Relaxed structures from a DFT study of Sn on Se's site in Bi2Se3 (R-3m)

They can include metastable forms and reference structures, such as a clean host or a free molecule. Learned potentials proposed many of the starting structures, and made any amorphous part.

A periodic cell (Bi20Se29Sn), relaxed in DD-RSH-CAM with forces of up to 0.11 eV/Å left:
50
Lattice="-10.3616 3.5894 0 -4.1447 -4.7858 -9.76 -6.217 -5.9823 9.76" pbc="T T T"
Bi -8.351 -2.401 -7.886
Bi -12.498 -2.449 -7.767
Se -14.548 -3.626 -6.3
Se -10.374 -3.588 -6.301
Se -6.25 -3.551 -6.301
Se -12.758 -0.178 -5.995
Sn -14.453 -1.192 -4.076
Se -16.623 -4.848 -3.465
Se -12.442 -4.83 -3.485
Se -8.329 -4.779 -3.486
Se -10.28 -1.226 -3.497
Se -6.234 -1.179 -3.49
Bi -12.396 -2.327 -2.188
Bi -6.338 -6.013 -2.056
Bi -4.096 -2.379 -2.149
Bi -18.683 -6.004 -1.912
Bi -14.537 -5.995 -1.889
Bi -10.403 -5.974 -1.904
Bi -8.247 -2.39 -1.871
Bi -10.369 1.209 -1.896
Se -8.172 -7.144 -0.094
Se -16.61 -7.165 0.031
Se -12.412 -7.146 0.037
Se -10.27 -3.625 0.038
Se -6.169 -3.612 -0.023
Se -12.408 0.013 0.012
Se -8.272 0.018 -0.003
Se -10.356 3.579 -0.002
Se -14.584 -3.64 0.118
Se -4.142 0.072 0.054
Bi -2.098 -1.231 1.838
Bi -12.38 -4.786 1.948
Bi -16.438 -4.672 1.911
Bi -8.243 -4.748 1.855
Bi -14.466 -1.17 1.928
Bi -10.37 -1.248 1.881
Bi -6.2 -1.223 1.893
Bi -10.419 -8.407 2.025
Se -14.475 -5.917 3.443
Se -8.254 -2.392 3.428
Se -10.326 -5.991 3.464
Se -6.114 -5.929 3.462
Se -12.383 -2.36 3.463
Se -4.12 -2.355 3.455
Se -8.226 -7.113 6.262
Se -14.508 -3.614 6.318
Se -10.359 -3.575 6.327
Se -6.24 -3.602 6.328
Bi -12.436 -4.788 7.854
Bi -8.296 -4.771 7.866

A periodic cell (Bi20Se29Sn, charge -1, net moment 1 μB), relaxed in DD-RSH-CAM:
50
Lattice="-10.3616 3.5894 0 -4.1447 -4.7858 -9.76 -6.217 -5.9823 9.76" pbc="T T T"
Bi -12.432 -2.405 -7.808
Bi -8.297 -2.433 -7.827
Se -14.514 -3.576 -6.29
Se -10.385 -3.593 -6.298
Se -6.219 -3.61 -6.274
Se -12.466 -0.042 -6.224
Sn -14.482 -1.205 -4.042
Se -12.424 -4.853 -3.458
Se -16.61 -4.844 -3.458
Se -8.35 -4.788 -3.493
Se -10.308 -1.209 -3.494
Se -6.25 -1.178 -3.486
Bi -6.214 -5.945 -2.153
Bi -12.427 -2.358 -2.142
Bi -4.14 -2.409 -2.128
Bi -18.66 -5.984 -1.867
Bi -14.516 -5.965 -1.881
Bi -10.356 -5.982 -1.87
Bi -8.276 -2.397 -1.885
Bi -10.383 1.2 -1.896
Se -16.588 -7.184 0.029
Se -12.438 -7.171 0.042
Se -14.528 -3.606 0.047
Se -10.289 -3.609 0.041
Se -6.204 -3.594 -0.004
Se -12.416 0.002 -0.003
Se -8.293 -0.001 -0.007
Se -10.373 3.571 0.009
Se -8.313 -7.223 0.051
Se -4.14 0.067 0.06
Bi -10.322 -8.349 1.947
Bi -12.436 -4.773 1.91
Bi -8.279 -4.771 1.871
Bi -16.532 -4.732 1.919
Bi -14.496 -1.195 1.886
Bi -10.385 -1.215 1.89
Bi -6.205 -1.234 1.889
Bi -2.091 -1.214 1.882
Se -6.147 -5.956 3.447
Se -14.485 -5.918 3.444
Se -12.42 -2.365 3.442
Se -8.282 -2.388 3.425
Se -4.147 -2.384 3.444
Se -10.347 -5.969 3.459
Se -8.257 -7.134 6.278
Se -14.507 -3.594 6.349
Se -10.364 -3.583 6.34
Se -6.223 -3.603 6.355
Bi -12.44 -4.785 7.861
Bi -8.298 -4.777 7.874

A periodic cell (Bi20Se29Sn, charge -2), relaxed in DD-RSH-CAM with forces of up to 0.10 eV/Å left:
50
Lattice="-10.3616 3.5894 0 -4.1447 -4.7858 -9.76 -6.217 -5.9823 9.76" pbc="T T T"
Bi -12.416 -2.389 -7.809
Bi -8.292 -2.434 -7.833
Se -14.515 -3.586 -6.295
Se -10.4 -3.584 -6.293
Se -6.296 -3.603 -6.281
Se -12.359 0.011 -6.263
Sn -14.516 -1.215 -4.079
Se -8.327 -4.786 -3.462
Se -10.331 -1.199 -3.473
Se -6.249 -1.197 -3.461
Se -16.593 -4.828 -3.432
Se -12.445 -4.842 -3.446
Bi -6.142 -5.929 -2.083
Bi -4.155 -2.469 -2.091
Bi -12.511 -2.346 -2.081
Bi -18.655 -5.977 -1.858
Bi -14.508 -5.965 -1.883
Bi -10.351 -5.956 -1.869
Bi -8.305 -2.4 -1.891
Bi -10.39 1.186 -1.897
Se -16.625 -7.176 0.006
Se -14.457 -3.584 0.025
Se -6.202 -3.578 0.036
Se -12.405 0.012 0.018
Se -8.284 0.008 0.015
Se -0.028 -0.013 0.025
Se -12.437 -7.19 0.054
Se -8.373 -7.242 0.085
Se -10.262 -3.627 0.069
Se -4.144 0.068 0.066
Bi -10.308 -8.342 1.95
Bi -12.431 -4.771 1.909
Bi -8.289 -4.772 1.887
Bi -16.531 -4.743 1.915
Bi -14.498 -1.205 1.897
Bi -10.381 -1.21 1.897
Bi -6.206 -1.231 1.902
Bi -2.099 -1.201 1.901
Se -14.475 -5.906 3.447
Se -8.281 -2.387 3.441
Se -10.344 -5.967 3.48
Se -6.131 -5.974 3.464
Se -12.415 -2.374 3.451
Se -4.154 -2.399 3.456
Se -8.273 -7.163 6.304
Se -14.505 -3.59 6.358
Se -10.36 -3.586 6.352
Se -6.238 -3.592 6.361
Bi -12.443 -4.794 7.87
Bi -8.291 -4.786 7.891

A periodic cell (Bi20Se29Sn), relaxed in DD-RSH-CAM:
50
Lattice="-10.3616 3.5894 0 -4.1447 -4.7858 -9.76 -6.217 -5.9823 9.76" pbc="T T T"
Bi -12.443 -2.426 -7.811
Bi -8.308 -2.429 -7.828
Se -14.514 -3.59 -6.288
Se -10.379 -3.601 -6.297
Se -6.157 -3.622 -6.238
Se -12.494 -0.042 -6.189
Sn -14.45 -1.112 -4.18
Se -10.369 -1.237 -3.454
Se -6.274 -1.162 -3.49
Se -12.416 -4.851 -3.443
Se -16.595 -4.825 -3.417
Se -8.286 -4.815 -3.431
Bi -12.452 -2.422 -2.075
Bi -4.173 -2.38 -2.136
Bi -6.189 -5.988 -1.997
Bi -18.677 -5.999 -1.885
Bi -14.517 -5.996 -1.879
Bi -10.344 -5.998 -1.866
Bi -8.282 -2.409 -1.879
Bi -10.401 1.195 -1.89
Se -8.261 -7.188 0.013
Se -10.353 -3.59 0.003
Se -6.215 -3.591 -0.01
Se -12.432 0.001 0.001
Se -8.297 0.012 0.004
Se -10.359 3.575 0.013
Se -16.553 -7.184 0.07
Se -12.427 -7.167 0.056
Se -14.55 -3.605 0.06
Se -4.137 0.081 0.068
Bi -10.339 -8.359 1.948
Bi -8.266 -4.754 1.89
Bi -16.502 -4.729 1.948
Bi -14.486 -1.178 1.913
Bi -10.389 -1.211 1.889
Bi -6.208 -1.222 1.904
Bi -2.083 -1.225 1.878
Bi -12.429 -4.783 1.956
Se -8.282 -2.378 3.435
Se -10.342 -5.965 3.462
Se -14.49 -5.919 3.477
Se -6.176 -5.929 3.455
Se -12.422 -2.352 3.463
Se -4.139 -2.371 3.452
Se -8.275 -7.129 6.285
Se -14.518 -3.602 6.345
Se -10.367 -3.587 6.343
Se -6.217 -3.611 6.352
Bi -12.455 -4.786 7.865
Bi -8.302 -4.781 7.886

A periodic cell (Bi20Se29Sn, charge +1, net moment 3 μB), relaxed in DD-RSH-CAM:
50
Lattice="-10.3616 3.5894 0 -4.1447 -4.7858 -9.76 -6.217 -5.9823 9.76" pbc="T T T"
Bi -8.332 -2.393 -7.852
Bi -12.434 -2.407 -7.841
Se -10.369 -3.59 -6.325
Se -6.169 -3.615 -6.262
Se -14.513 -3.502 -6.234
Se -12.485 -0.031 -6.225
Sn -14.5 -1.199 -4.356
Se -6.22 -1.198 -3.454
Se -16.6 -4.817 -3.436
Se -12.416 -4.81 -3.441
Se -8.299 -4.806 -3.438
Se -10.348 -1.228 -3.444
Bi -6.209 -5.987 -2.007
Bi -12.422 -2.377 -2.032
Bi -4.14 -2.367 -2
Bi -18.683 -5.989 -1.91
Bi -14.507 -5.978 -1.911
Bi -10.353 -5.993 -1.896
Bi -8.26 -2.396 -1.882
Bi -10.378 1.203 -1.899
Se -12.433 -7.183 0.025
Se -8.261 -7.182 0
Se -14.541 -3.611 0.046
Se -6.203 -3.597 -0.011
Se -10.37 -3.536 0.03
Se -12.432 -0.001 0.001
Se -8.3 0.008 0.007
Se -4.14 -0.029 -0.029
Se -10.361 3.588 0
Se -16.556 -7.201 0.052
Bi -10.336 -8.355 1.912
Bi -12.426 -4.799 1.938
Bi -8.268 -4.776 1.911
Bi -16.503 -4.719 1.905
Bi -14.485 -1.186 1.917
Bi -10.372 -1.249 1.904
Bi -6.219 -1.231 1.903
Bi -2.08 -1.212 1.877
Se -8.286 -2.39 3.445
Se -4.135 -2.375 3.441
Se -14.504 -5.976 3.451
Se -10.343 -5.97 3.453
Se -6.184 -5.948 3.46
Se -12.422 -2.391 3.455
Se -8.3 -7.157 6.309
Se -14.525 -3.597 6.317
Se -10.368 -3.584 6.317
Se -6.211 -3.583 6.322
Bi -12.451 -4.773 7.831
Bi -8.302 -4.766 7.858
